Computed values

tetragonal In5S4Si in I4/m, #87, at the lattice parameters of Sc5SiS4 by r²SCAN -> electronic density of states near the Fermi level (within about 0.2 eV) 0.214 states/eV per atom
rhombohedral As2NaSn2 in R-3m, #166, +1.5% strain along [1-100], no Poisson relaxation by PBEsol -> electronic density of states near the Fermi level (within about 0.2 eV) 0.342 states/eV per atom, strain energy 1.357 meV atom⁻¹, uniaxial stress (tension positive) 1.113 GPa
Ni3AuSn2Sb in Cm, +3% biaxial strain in the (001) plane by AM05 -> electronic density of states near the Fermi level (within about 0.2 eV) 0.485 states/eV per atom
tetragonal Ag8Ga in I4/mmm, #139, at the lattice parameters of Ag8Pb by HSE06 (remark: doubtful) -> electronic density of states near the Fermi level (within about 0.2 eV) 0.288 states/eV per atom
Au4BSi in C2/m, on the lattice of Pt4BSi by r²SCAN -> electronic density of states near the Fermi level (within about 0.2 eV) 0.326 states/eV per atom
rhombohedral B4InNP4 in R3m, #160, at the lattice parameters of GaB4NP4 by SCAN+rVV10 -> electronic density of states near the Fermi level (within about 0.2 eV) 0.220 states/eV per atom
hexagonal As2CoRe in P63/mmc, #194 by PBEsol -> electronic density of states near the Fermi level (within about 0.2 eV) 0.647 states/eV per atom, Voigt–Reuss–Hill shear modulus 56.72 GPa, Young's modulus (Voigt–Reuss–Hill average) 155.4 GPa, single-crystal elastic constant C11 221.8 GPa, single-crystal elastic constant C12 187.9 GPa, single-crystal elastic constant C13 161.6 GPa
trigonal Ca6IrO in P-31m, #162 by r2SCAN+rVV10 (remark: doubtful: the average over energy may be far from the value at the Fermi level itself, and can even change the other way) -> electronic density of states near the Fermi level (within about 0.2 eV) 0.602 states/eV per atom
B2 AuTi, P = 5 GPa by AM05 -> electronic density of states near the Fermi level (within about 0.2 eV) 1.673 states/eV per atom, mean Fermi velocity ⟨vF⟩ 2.722 10⁵ m/s, highest spin moment of any atom 0.000 μB [lab value: AuTi (orthorhombic Pmma) at ambient pressure: ordered moment 0.15 μB (for Ti, neutron diffraction)]
hexagonal Al2P6Sc in P6/mmm, #191 by LDA -> electronic density of states near the Fermi level (within about 0.2 eV) 0.334 states/eV per atom
tetragonal Ca2GaN2Tl in P4mm, #99 by HSE06 (remark: doubtful: the k-mesh, or the interpolation on it, may be too coarse) -> electronic density of states near the Fermi level (within about 0.2 eV) 0.105 states/eV per atom
rhombohedral CrP2Se6 in R3, #146 by LDA -> electronic density of states near the Fermi level (within about 0.2 eV) 0.521 states/eV per atom, highest spin moment of any atom 2.670 μB
tetragonal Ga2GeO in I-42d, #122 by r²SCAN (remark: doubtful: the average over energy may be far from the value at the Fermi level itself, and can even change the other way) -> electronic density of states near the Fermi level (within about 0.2 eV) 0.069 states/eV per atom
tetragonal Cd2TiZn in P4/mmm, #123, at the lattice parameters of TiZnIn2 by HSE06 -> electronic density of states near the Fermi level (within about 0.2 eV) 0.353 states/eV per atom, DOS spin polarization near EF -35.02 %, highest spin moment of any atom 1.697 μB
tetragonal Ag4BaMg2 in I4/mmm, #139 by PBEsol+D3 -> electronic density of states near the Fermi level (within about 0.2 eV) 0.319 states/eV per atom
orthorhombic iridium monoboride in Cmcm, #63, +3% (010) biaxial strain by WC -> electronic density of states near the Fermi level (within about 0.2 eV) 0.111 states/eV per atom
hexagonal HfPTi in P-62m, #189 by rMS-RPBEl -> electronic density of states near the Fermi level (within about 0.2 eV) 0.859 states/eV per atom
tetragonal Au2InZr3 in P4/mmm, #123, -1% uniaxial deformation along [001] by r2SCAN-L -> electronic density of states near the Fermi level (within about 0.2 eV) 0.915 states/eV per atom, uniaxial stress (tension positive) -0.707 GPa
VHg in R-3m by LDA+SOC (remark: not the ground state) -> electronic density of states near the Fermi level (within about 0.2 eV) 1.443 states/eV per atom, highest spin moment of any atom 0.001 μB
tetragonal Au5Ba2PSb2 in P-4m2, #115 by LDA (remark: doubtful) -> electronic density of states near the Fermi level (within about 0.2 eV) 0.265 states/eV per atom
rhombohedral RhTi2V3 in R-3m, #166 by r2SCAN+D3(BJ)-ATM -> electronic density of states near the Fermi level (within about 0.2 eV) 0.544 states/eV per atom
orthorhombic CuMnPb4Sc2 in Amm2, #38 by PBEsol -> electronic density of states near the Fermi level (within about 0.2 eV) 0.711 states/eV per atom, DOS spin polarization near EF -19.65 %, highest spin moment of any atom 3.203 μB
monoclinic Cr2TaTi4W2 in C2/m, #12 by HSE06 -> electronic density of states near the Fermi level (within about 0.2 eV) 0.854 states/eV per atom
monoclinic RuSi4Zr4 in C2/m, #12, strained +2.4% in shear between [010] and [001] by r²SCAN -> electronic density of states near the Fermi level (within about 0.2 eV) 0.431 states/eV per atom, strain energy 4.580 meV atom⁻¹, shear stress 3.576 GPa